DFT-r2SCAN gives NbMo2In9 (space group Fmmm) a magnetic moment per atom of 0.15 μ_B/atom.
DFT-PBEsol predicts that NaSc2BiO6 (space group R3) (at 16 GPa) has a volume per atom of 11.4 Å3/atom.
DFT-r2SCAN predicts that BaNiSO (space group Cmcm) has a transverse elastic wave velocity in the polycrystal of 2.550 km/s and a Debye temperature (elastic) of 320.1 K.
DFT (LDA) gives WMoIrCo (space group Pmmm, #47) an E$_{form}$ of -0.17 eV atom⁻¹.
DFT-PBEsol gives strontium fluorotitanate (space group R-3, #148) a volume per atom of 19.5 Å3/atom.
DFT-r2SCAN gives TaSi$_5$C$_6$ (space group P3m1, #156) a volume per atom of 11.0 Å3/atom.
DFT (LDA) gives Ga$_2$Al$_2$P$_3$Sb (space group Cm, #8) (remark: doubtful) an electron effective mass m* of 0.17 m0.
WC predicts that Ga$_2$AlN$_2$P (space group Imm2, #44) has a bulk modulus B of 136 GPa.
DFT-HSE06 predicts that TaBiO$_5$ (space group P4/n, #85) has an electron effective mass m* of 0.48 m0.
r²SCAN+D3(BJ) predicts that ZnIn$_2$GeO$_6$ (space group R3, #146) has an E$_{form}$ of -1.81 eV atom⁻¹.
DFT (LDA) gives Ti4PdAg3 (space group P4/mmm) (remark: doubtful: it includes the strain energy of another functional's geometry) an E$_{form}$ of -0.11 eV atom⁻¹.
GLLB-SC predicts that frankdicksonite (barium difluoride) (-3% biaxial strain in the (001) plane, other dimensions held) has a calculated bandgap energy of 12.65 eV. Experimentally, unstrained BaF2 (Fm-3m) has a band gap of 10.6 eV (probably a direct gap, at 298 K, by two-photon absorption).
SevenNet-l3i5+D3(BJ) (machine-learned potential) gives CaClI (space group C2/m, #12) (+3% uniaxial strain along [001], other dimensions held) a strain energy per atom of 2.798 meV per atom and a uniaxial normal stress (compression negative) of 0.865 GPa.
DFT-r2SCAN predicts that CuPN$_2$ (space group I-42d, #122) (+2.25% uniaxial strain along [110]) has an average transverse strain of -0.588 %.
DFT-HSE06 gives TiPdIn (space group Cmcm, #63) (on the lattice of HfPdIn) a N(E) within ~0.2 eV of E$_F$ of 0.441 states/eV per atom, a spin polarization around the Fermi energy of -5.28 % and a highest spin magnetic moment among all atomic sites of 0.817 μB.
AM05 predicts that GaBr$_2$I (space group P6$_3$/mmc, #194) has an electron effective mass m* of 0.65 m0.
DFT (LDA) gives CrB-type calcium monosilicide (-2% uniaxial strain along [100]) a volume per atom of 22.0 Å3/atom. When unstrained CaSi (Cmcm) is measured, the volume is 24.22 Å³/atom (diffraction).
DFT-r2SCAN gives SrCu$_3$SO$_3$ (space group Pm, #6) a mass per unit volume of 4.675 g/cm3, a β (conventional cell) of 112.6 ° and an avg. distance from S to its 3 NNs of 2.177 Å.
r²SCAN+D3(BJ)-ATM predicts that BaSrHfPtO$_6$ (space group Cm, #8) has a volume per atom of 13.3 Å3/atom.
PET-OMat-S (machine-learned potential) gives Mo$_3$Cr$_5$ (space group P4/mmm, #123) (remark: without LO-TO splitting) a highest optical phonon frequency at Γ of 303 1/cm.
PET-MAD-S 1.6 (machine-learned potential) predicts that Pb$_3$Se$_4$ (space group Pbam, #55) has an E$_{form}$ of -0.46 eV atom⁻¹.
r²SCAN+D3(BJ)-ATM gives wolframite-type zinc molybdenum oxide (-1.5% uniaxial strain along [001]) a strain energy per atom of 1.575 meV per atom and a uniaxial normal stress (compression negative) of -3.040 GPa.
DFT-PBEsol gives NiAgCu$_2$ (space group I-4m2, #119) a volume per atom of 12.4 Å3/atom.
DFT (LDA) predicts that TiRuGe (space group P-6m2, #187) has a volume per atom of 14.5 Å3/atom.
SCAN gives KAg$_2$Cl$_3$ (space group Immm, #71) a calculated direct gap E$_g$,dir of 2.631 eV.
rVV10 gives InAlSe$_3$ (space group C2/m, #12) (at 6 GPa) (remark: without LO-TO splitting) a highest optical phonon frequency at Γ of 392 1/cm.
DFT (LDA) predicts that Ta$_2$AgCl$_{12}$ (space group P-1, #2) has a volume per atom of 22.4 Å3/atom.
PET-OMAD-S (machine-learned potential) predicts that AuRhCu$_2$ (space group P4/mmm, #123) (remark: doubtful: it relaxed to a cell whose proportions differ from the given one's by over 8%) has an E$_{form}$ of 0.07 eV atom⁻¹.
LDA+SOC gives MgGeF$_4$ (space group Amm2, #38) a calculated bandgap energy of 3.51 eV.
DFT-HSE06 predicts that Ca$_3$Li$_2$Zn$_2$P$_4$ (space group P-3m1, #164) (remark: without LO-TO splitting) has a highest optical phonon frequency at Γ of 505 1/cm.
LAK predicts that Ga$_4$AsSb$_3$ (space group P3m1, #156) (remark: doubtful: it includes the strain energy of another functional's geometry) has an E$_{form}$ of -0.28 eV atom⁻¹.
RS-DDH predicts that rock-salt KBr (space group Fm-3m) has a calculated bandgap energy of 7.23 eV. Measurements on it find a band gap of 7.4 eV.